Relaxed structures from a DFT study of Gd on Pb's site in PbS (Fm-3m)

They can include metastable forms and reference structures, such as a clean host or a free molecule. Learned potentials proposed many of the starting structures, and made any amorphous part.

A periodic cell (GdPb26S27, charge +1), relaxed in r2SCAN+rVV10:
54
Lattice="8.9129 0 -8.9129 0 8.9129 -8.9129 8.9129 8.9129 0" pbc="T T T"
S 8.903 8.909 -15.025
S 11.887 11.874 -14.863
Pb 14.85 11.893 -14.856
S 14.864 14.858 -14.873
Pb 11.894 14.852 -14.847
Pb 8.916 2.981 -11.886
S 8.906 5.945 -11.88
S 5.945 8.912 -11.891
Pb 8.909 8.916 -11.893
S 11.879 8.913 -11.883
S 8.911 11.877 -11.873
Pb 11.889 11.89 -11.889
S 14.857 11.877 -11.891
Pb 8.921 14.846 -11.881
Pb 14.854 14.849 -11.892
S 11.872 14.859 -11.884
S 8.915 2.78 -8.919
Pb 5.948 2.98 -8.918
Pb 11.879 2.98 -8.918
S 5.956 5.945 -8.927
S 11.868 5.944 -8.917
Pb 8.919 5.952 -8.91
S 2.807 8.908 -8.933
Pb 5.934 8.914 -8.921
S 8.914 8.912 -8.919
Pb 11.896 8.917 -8.911
S 15.022 8.915 -8.908
S 5.962 11.88 -8.923
Pb 8.916 11.891 -8.918
S 11.875 11.878 -8.913
Pb 11.89 14.846 -8.912
Pb 5.949 14.85 -8.911
S 8.915 15.036 -8.921
S 5.954 2.968 -5.955
Pb 8.911 2.979 -5.95
S 2.973 5.944 -5.951
S 8.917 5.945 -5.967
S 5.954 8.914 -5.958
S 8.923 11.878 -5.961
Pb 2.98 2.98 -5.936
Pb 0.004 5.936 -5.941
Pb 5.944 5.934 -5.937
Pb 2.995 8.915 -5.926
Pb 8.921 8.916 -5.936
S 11.884 8.911 -5.947
Pb 14.844 8.913 -5.934
Pb 2.989 0.002 -2.989
S 2.966 2.969 -2.971
Pb 5.936 2.978 -2.979
Pb 2.98 5.936 -2.976
S 5.941 5.948 -2.98
Pb 5.921 8.915 -2.995
S 8.928 8.914 -2.814
Gd 8.914 8.91 -0.005

A periodic cell (GdPb63S64, charge +1), relaxed in r2SCAN+rVV10:
128
Lattice="-11.8838 0 11.8838 0 11.8838 11.8838 -11.8838 11.8838 0" pbc="T T T"
Pb -2.977 2.975 0.001
Pb -5.941 5.941 0.002
Pb -8.908 8.909 0.002
Gd -11.883 11.883 0.001
S -11.885 11.884 2.801
Pb -2.974 0 2.976
Pb -5.942 2.975 2.976
S -2.969 2.969 2.971
Pb -8.908 5.943 2.978
S -5.942 5.942 2.971
Pb -2.975 5.941 2.978
Pb -11.883 8.908 2.978
S -8.913 8.914 2.972
Pb -5.941 8.909 2.978
Pb -8.908 11.884 2.976
Pb -11.884 14.859 2.978
Pb -8.909 2.976 5.944
S -5.942 2.969 5.943
Pb -2.974 2.975 5.943
Pb -11.883 5.941 5.943
S -8.915 5.942 5.944
Pb -5.942 5.943 5.944
S -2.968 5.942 5.944
S -11.883 8.919 5.939
Pb -8.908 8.908 5.945
S -5.941 8.915 5.945
Pb -2.975 8.909 5.944
Pb -17.825 11.883 5.943
S -14.848 11.884 5.939
S -8.919 11.884 5.937
Pb -5.941 11.883 5.943
S -11.884 14.848 5.939
Pb -11.883 17.825 5.943
Pb -11.884 11.884 5.977
Pb -8.911 0 8.913
Pb -11.884 2.974 8.908
S -8.914 2.969 8.916
Pb -5.942 2.977 8.911
S -11.883 5.937 8.922
Pb -8.907 5.942 8.91
S -5.941 5.942 8.917
Pb -2.976 5.943 8.91
S -14.853 8.913 8.917
Pb -11.883 8.901 8.904
S -8.913 8.914 8.917
Pb -5.941 8.908 8.911
S -2.969 8.914 8.917
Pb 0.001 8.909 8.91
S -17.83 11.884 8.921
Pb -14.868 11.884 8.9
S -11.883 11.883 8.896
Pb -8.901 11.884 8.903
S -5.935 11.884 8.921
Pb -2.974 11.884 8.91
S -14.854 14.854 8.915
Pb -11.884 14.867 8.902
S -8.914 14.854 8.916
S -11.883 17.83 8.922
S -11.884 2.799 11.886
S -14.847 5.936 11.886
S -8.92 5.937 11.886
Pb -11.884 5.971 11.886
S -17.83 8.919 11.887
Pb -14.865 8.9 11.886
S -11.883 8.893 11.886
Pb -8.901 8.9 11.886
S -5.937 8.919 11.886
S -20.968 11.884 11.885
Pb -17.793 11.884 11.886
S -14.873 11.883 11.886
Pb -11.883 11.883 11.885
S -8.894 11.884 11.884
Pb -5.975 11.884 11.886
S -2.799 11.884 11.887
S -17.83 14.849 11.885
S -5.937 14.849 11.885
Pb -20.791 14.858 11.885
Pb -14.866 14.867 11.885
S -11.884 14.874 11.885
Pb -8.901 14.867 11.886
Pb -17.825 17.825 11.886
S -14.847 17.83 11.886
Pb -11.884 17.797 11.886
S -8.919 17.83 11.886
Pb -14.859 20.792 11.886
S -11.883 20.968 11.886
S -11.884 5.936 14.85
S -17.832 11.884 14.85
S -11.883 17.83 14.85
S -14.853 8.914 14.856
Pb -11.883 8.9 14.868
S -8.913 8.913 14.857
Pb -14.867 11.884 14.868
S -11.884 11.883 14.874
Pb -8.899 11.884 14.87
S -5.938 11.884 14.85
S -20.798 14.853 14.855
Pb -17.826 14.858 14.86
S -14.854 14.854 14.855
Pb -11.884 14.867 14.868
S -8.914 14.854 14.855
Pb -20.792 17.824 14.862
S -17.825 17.826 14.855
Pb -14.859 17.826 14.861
Pb -17.825 20.792 14.862
S -14.853 20.798 14.856
S -11.883 8.919 17.832
S -14.848 11.884 17.833
Pb -11.884 11.884 17.794
S -8.919 11.884 17.831
S -11.884 14.848 17.831
Pb -20.793 14.859 17.828
S -17.826 14.853 17.827
Pb -14.858 14.859 17.827
S -20.798 17.826 17.828
Pb -17.826 17.825 17.828
S -14.852 17.826 17.828
Pb -20.791 20.791 17.828
S -17.825 20.799 17.828
Pb -14.859 20.792 17.828
Pb -17.826 14.859 20.795
S -14.853 14.853 20.8
Pb -20.791 17.826 20.794
S -17.825 17.826 20.801
Pb -14.86 17.825 20.794
S -20.797 20.798 20.801
Pb -17.825 20.791 20.794
S -11.883 11.883 20.969

A periodic cell (GdPb26S27, charge +1), relaxed in HSE06:
54
Lattice="8.9129 0 -8.9129 0 8.9129 -8.9129 8.9129 8.9129 0" pbc="T T T"
S 8.905 8.909 -15.007
S 11.888 11.872 -14.862
Pb 14.851 11.892 -14.857
S 14.864 14.86 -14.874
Pb 11.894 14.843 -14.849
Pb 8.914 2.985 -11.89
S 8.907 5.949 -11.878
S 5.948 8.912 -11.886
Pb 8.911 8.914 -11.885
S 11.879 8.915 -11.88
S 8.912 11.873 -11.87
Pb 11.89 11.894 -11.894
S 14.857 11.874 -11.888
Pb 8.921 14.845 -11.887
Pb 14.855 14.844 -11.89
S 11.873 14.859 -11.885
S 8.917 2.806 -8.918
Pb 5.945 2.988 -8.916
Pb 11.885 2.986 -8.914
S 5.957 5.953 -8.927
Pb 8.919 5.965 -8.911
S 11.867 5.95 -8.917
S 2.83 8.911 -8.926
Pb 5.946 8.915 -8.918
S 8.916 8.911 -8.919
Pb 11.884 8.915 -8.913
S 15.001 8.912 -8.91
S 5.961 11.872 -8.924
Pb 8.913 11.874 -8.914
S 11.872 11.871 -8.919
Pb 5.944 14.839 -8.913
Pb 11.893 14.843 -8.913
S 8.911 15.015 -8.922
S 5.957 2.967 -5.957
S 2.97 5.949 -5.951
S 8.918 5.951 -5.97
S 5.95 8.913 -5.958
S 11.883 8.909 -5.954
S 8.92 11.873 -5.961
Pb 5.933 0.002 -5.931
Pb 2.978 2.985 -5.939
Pb 8.915 2.985 -5.946
Pb 5.944 5.935 -5.937
Pb 2.995 8.917 -5.923
Pb 8.918 8.917 -5.945
Pb 8.918 14.841 -5.937
S 2.964 2.967 -2.966
Pb 5.938 2.985 -2.98
Pb 2.982 5.936 -2.974
S 5.94 5.949 -2.979
Pb 5.923 8.913 -3
Pb 11.898 8.912 -2.987
S 8.923 8.914 -2.834
Gd 8.918 8.912 -0.009

A periodic cell (GdPb26S27, net moment 1 μB), relaxed in HSE06:
54
Lattice="8.9129 0 -8.9129 0 8.9129 -8.9129 8.9129 8.9129 0" pbc="T T T"
S 8.912 8.926 -15.021
S 11.89 11.879 -14.86
Pb 14.856 11.903 -14.859
S 14.862 14.872 -14.876
Pb 11.9 14.848 -14.847
Pb 8.916 2.994 -11.893
S 8.905 5.958 -11.888
S 5.943 8.922 -11.893
Pb 8.911 8.919 -11.897
S 11.874 8.92 -11.879
S 8.912 11.877 -11.871
Pb 11.891 11.903 -11.893
S 14.858 11.881 -11.89
Pb 8.922 14.849 -11.882
Pb 14.855 14.849 -11.893
S 11.871 14.871 -11.888
S 8.923 2.807 -8.913
Pb 5.943 2.994 -8.92
Pb 11.889 2.993 -8.92
Pb 8.921 5.936 -8.914
S 5.949 5.959 -8.93
S 11.865 5.965 -8.92
S 2.814 8.926 -8.923
Pb 5.937 8.918 -8.922
S 8.916 8.923 -8.919
Pb 11.897 8.92 -8.913
S 15.018 8.918 -8.918
S 5.963 11.878 -8.924
Pb 8.916 11.883 -8.919
S 11.881 11.884 -8.915
Pb 5.952 14.848 -8.913
Pb 11.889 14.847 -8.913
S 8.907 15.047 -8.931
S 5.956 2.971 -5.956
S 2.969 5.959 -5.954
S 8.915 5.964 -5.973
S 5.958 8.921 -5.963
S 8.923 11.883 -5.956
Pb 5.932 0.009 -5.933
Pb 2.984 2.992 -5.939
Pb 8.916 2.992 -5.947
Pb 5.948 5.939 -5.94
Pb 2.995 8.921 -5.927
Pb 8.923 8.919 -5.941
S 11.888 8.918 -5.949
Pb 8.922 14.847 -5.945
Pb 2.99 0.009 -2.991
S 2.967 2.97 -2.969
Pb 5.936 2.994 -2.986
Pb 2.982 5.94 -2.975
S 5.938 5.961 -2.984
Pb 5.926 8.921 -2.996
S 8.92 8.916 -2.82
Gd 0.003 0.01 -0.008

A periodic cell (GdPb26S27, charge +1), relaxed in DD-RSH-CAM:
54
Lattice="8.9129 0 -8.9129 0 8.9129 -8.9129 8.9129 8.9129 0" pbc="T T T"
S 8.903 8.91 -15.015
S 11.887 11.874 -14.862
Pb 14.852 11.893 -14.856
S 14.864 14.86 -14.874
Pb 11.896 14.848 -14.849
Pb 8.916 2.984 -11.887
S 8.906 5.947 -11.88
S 5.946 8.912 -11.889
Pb 8.91 8.914 -11.898
S 11.879 8.914 -11.882
S 8.911 11.875 -11.873
Pb 11.889 11.892 -11.891
S 14.858 11.876 -11.888
Pb 8.921 14.845 -11.884
Pb 14.855 14.847 -11.89
S 11.872 14.86 -11.884
S 8.916 2.795 -8.918
Pb 5.946 2.983 -8.916
Pb 11.883 2.983 -8.917
S 5.954 5.948 -8.927
S 11.869 5.947 -8.917
Pb 8.919 5.952 -8.911
S 2.818 8.909 -8.93
Pb 5.933 8.914 -8.921
S 8.916 8.912 -8.919
Pb 11.899 8.916 -8.911
S 15.011 8.914 -8.908
S 5.96 11.877 -8.923
Pb 8.915 11.887 -8.916
S 11.874 11.876 -8.915
Pb 5.947 14.845 -8.911
Pb 11.89 14.844 -8.913
S 8.913 15.025 -8.922
S 5.956 2.967 -5.957
S 2.97 5.946 -5.952
S 8.918 5.948 -5.967
S 5.95 8.914 -5.956
S 11.885 8.911 -5.95
S 8.921 11.876 -5.96
Pb 5.933 0.001 -5.933
Pb 2.98 2.982 -5.939
Pb 8.913 2.982 -5.947
Pb 5.944 5.935 -5.938
Pb 2.993 8.915 -5.925
Pb 8.921 8.916 -5.935
Pb 8.917 14.845 -5.941
Pb 2.987 0.001 -2.988
S 2.964 2.967 -2.968
Pb 5.938 2.981 -2.981
Pb 2.981 5.936 -2.974
S 5.94 5.948 -2.98
Pb 5.923 8.914 -2.995
S 8.927 8.913 -2.824
Gd 8.915 8.911 -0.006

A periodic cell (GdPb26S27, net moment 1 μB), relaxed in DD-RSH-CAM:
54
Lattice="8.9129 0 -8.9129 0 8.9129 -8.9129 8.9129 8.9129 0" pbc="T T T"
S 8.912 8.927 -15.018
S 11.89 11.879 -14.86
Pb 14.856 11.902 -14.859
S 14.862 14.872 -14.876
Pb 11.9 14.849 -14.847
Pb 8.916 2.993 -11.893
S 8.905 5.957 -11.887
S 5.942 8.923 -11.894
Pb 8.911 8.919 -11.899
S 11.874 8.92 -11.879
S 8.911 11.878 -11.871
Pb 11.89 11.902 -11.893
S 14.858 11.881 -11.89
Pb 8.922 14.849 -11.883
S 11.871 14.871 -11.887
Pb 14.855 14.85 -11.893
S 8.923 2.81 -8.914
Pb 5.944 2.993 -8.92
Pb 11.889 2.993 -8.919
Pb 8.921 5.935 -8.914
S 5.949 5.958 -8.929
S 11.865 5.964 -8.919
S 2.817 8.927 -8.923
Pb 5.935 8.918 -8.922
S 8.916 8.923 -8.919
Pb 11.899 8.92 -8.913
S 15.014 8.917 -8.918
S 5.963 11.879 -8.924
Pb 8.916 11.885 -8.919
S 11.88 11.885 -8.915
Pb 5.952 14.848 -8.913
Pb 11.889 14.848 -8.914
S 8.907 15.043 -8.931
S 5.956 2.971 -5.956
S 2.969 5.959 -5.954
S 8.916 5.964 -5.973
S 5.958 8.921 -5.963
S 8.923 11.884 -5.956
Pb 5.932 0.009 -5.933
Pb 2.984 2.992 -5.939
Pb 8.917 2.992 -5.946
Pb 5.948 5.939 -5.941
Pb 2.996 8.921 -5.926
Pb 8.923 8.919 -5.939
S 11.889 8.917 -5.948
Pb 8.921 14.847 -5.945
Pb 2.99 0.009 -2.991
S 2.966 2.97 -2.969
Pb 5.936 2.993 -2.986
Pb 2.981 5.94 -2.975
S 5.938 5.962 -2.984
Pb 5.925 8.921 -2.997
S 8.92 8.916 -2.823
Gd 0.003 0.01 -0.007
